Task: estimate the r2SCAN+D3(BJ) result for C₆H₁₆O₁₄ (space group P1̄, No. 2) (ε_biax = -1.5% in the (001) plane).
Answer: atomic volume 7 A^3/atom
Experiment gives unstrained C6H16O14 (P-1) a volume of 7.50 Å³/atom (295 K, diffraction).

Q: What does WC give for quaternary Heusler MnFeCoGa (space group F-43m) (+1.5% biaxial strain in the (001) plane)?
A: The calculated bandgap energy is 0.0 eV.

Q: What does PBEsol give for Ru₂N (space group I4₁/amd, No. 141)?
A: The formation enthalpy is 0.4 eV/atom.

Task: estimate the HSE06+D3 result for Zr₂Se₃Te (space group C2/m, No. 12) (uniaxial strain ε = +1.5% along [010]).
Answer: calculated Eg (direct) 0.740 eV, elastic strain energy 2.325 meV atom⁻¹ and uniaxial normal stress (compression negative) 1.456 GPa

Q: What does vdW-DF-C09 give for TiPbBa₂O₆ (space group Fm3̄m, No. 225) (ε_biax = +2% in the (001) plane)?
A: The atomic volume is 15 A^3/atom.

Task: estimate the PET-OMat-S (machine-learned potential) result for ZrBaO₃ (space group R3̄, No. 148) (in the unit cell of SrZrO₃).
Answer: single-crystal elastic constant C44 37.31 GPa, Voigt-Reuss-Hill Poisson ratio ν_VRH 0.341, longitudinal wave velocity of the polycrystalline aggregate 5.770 km s⁻¹, polycrystalline transverse sound velocity 2.837 km s⁻¹ and Debye temperature from elastic constants 382.0 K
When unstrained ZrBaO3 (Pm-3m) is measured, the Poisson's ratio is 0.31 and the Debye temperature is 544 K (from elastic constants, ultrasonic pulse echo).

Q: What does PBEsol+D3 give for WZ AlAs (uniaxial strain ε = +2% along [0001])?
A: The electron effective mass m* is 0.28 m_e.
Measurements on unstrained AlAs (zincblende, F-43m) find an electron mass of 0.35 m_e (X minimum).

Task: estimate the AM05 result for Ga₃Au₄Zr₂ (space group C2/m, No. 12).
Answer: DOS within ~0.2 eV of EF 0.402 states/eV per atom

Task: estimate the PBEsol result for FeBeSi (space group I4mm, No. 107) (remark: doubtful: the gap is so narrow that the bands may be inverted).
Answer: electron effective mass m* 1.34 m_e

Q: What does PET-OMat-S+D3(BJ) (machine-learned potential) give for As2SSe2 (space group R-3m) (+2.4% uniaxial strain along [11-20])?
A: The elastic strain energy is 3.088 meV atom⁻¹ and the uniaxial normal stress (compression negative) is 1.877 GPa.

Task: estimate the PBEsol result for Al₂PtTa₄Nb (space group Pm, No. 6).
Answer: atomic volume 17 A^3/atom

Task: estimate the PBEsol result for NiPt₅Fe₆ (space group Immm, No. 71) (ε_biax = +2% in the (100) plane).
Answer: magnetic moment per atom 1.6 μB/atom

Q: What does MACE-MPA-0 (machine-learned potential) give for V₂Zr₂B₃ (space group C2/m, No. 12) (ε_biax = +1% in the (010) plane)?
A: The elastic strain energy is 2.192 meV atom⁻¹ and the half-trace of the in-plane stress tensor (compression negative) is 2.509 GPa.

Task: estimate the PBEsol+DMFT result for CsRbNiC2 (space group P-6m2) (on the lattice of CsRbPtC2).
Answer: calculated bandgap energy 0.8 eV

Q: What does HSE06 give for PbInAsSe (space group R3m) (on the lattice of CdInAsSe)?
A: The calculated bandgap energy is 0.0 eV.

Q: What does optB88-vdW give for Al₂Co₄RuCr (space group R3̄m, No. 166) (remark: doubtful: it includes the strain energy of another functional's geometry)?
A: The formation enthalpy is -0.2 eV/atom.

Q: What does r²SCAN give for Al₂Cu₃Ti₅ (space group P3m1, No. 156)?
A: The atomic volume is 15 A^3/atom.

Q: What does PBEsol give for Ga₃Al₃Mn₂ (space group C222, No. 21) (ε_biax = -2.4% in the (001) plane)?
A: The DOS within ~0.2 eV of EF is 0.386 states/eV per atom, the near-EF spin polarization is 21.90 %, the maximum site-projected spin moment is 1.850 Bohr magnetons and the half-trace of the in-plane stress tensor (compression negative) is -6.575 GPa.

Task: estimate the HSE06 result for TaIr₂ (space group Pnma, No. 62).
Answer: DOS within ~0.4 eV of EF 0.356 states/eV per atom

Q: What does HSE06 give for Sn₂InAuCu (space group P3m1, No. 156)?
A: The atomic volume is 23 A^3/atom.

Task: estimate the r²SCAN result for ScMgNO (space group Pbcm, No. 57) (at 4.5 gigapascals).
Answer: atomic volume 12 A^3/atom

Q: What does HSE06+D3 give for bcc Ar (space group Im-3m)?
A: The mass density is 1.534 g/cm^3.
In the lab, Ar (solid, Fm-3m) shows a density of 1.77 g/cm³ (solid).

Q: What does rev-vdW-DF2 give for CuO (space group Cmce, No. 64) (in the unit cell of SnO)?
A: The magnetic moment per atom is 0.5 μB/atom.

Q: What does HSE06 give for SrCaAu2Ga2 (space group P-3m1)?
A: The calculated bandgap energy is 0.0 eV.

Q: What does PBEsol+D3(BJ) give for C₁₄H₄S₁₂ (space group P2₁, No. 4) (uniaxial strain ε = -0.8% along [100])?
A: The calculated bandgap energy is 1.1 eV.

Q: What does vdW-DF2 give for SnCuAu₂Te₄ (space group I4̄2m, No. 121)?
A: The calculated bandgap energy is 0.0 eV.

Task: estimate the LDA result for Cr₃V₃Ge₂ (space group R32, No. 155).
Answer: DOS within ~0.2 eV of EF 0.505 states/eV per atom

Q: What does PET-OMAD-S (machine-learned potential) give for PbBa₂S₃ (space group P3̄m1, No. 164)?
A: The K0 is 47 GPa.

Task: estimate the r2SCAN+D3(BJ) result for VNbSe₄ (space group Pm, No. 6).
Answer: average nearest-neighbor distance at the 6-coordinate V site 2.528 Å

Q: What does r²SCAN give for IrFe₃ (space group P4/mmm, No. 123)?
A: The magnetic moment per atom is 2.4 μB/atom.

Task: estimate the r2SCAN+D3(BJ)-ATM result for IrTi₃ (space group Immm, No. 71).
Answer: atomic volume 15 A^3/atom
In the lab, IrTi3 (Pm-3n) shows a volume of 15.64 Å³/atom (diffraction).

Q: What does PBEsol give for Sn₄Au₃ (space group R3̄m, No. 166) (remark: without LO-TO splitting)?
A: The highest-frequency Γ mode without LO–TO splitting is 142 1/cm.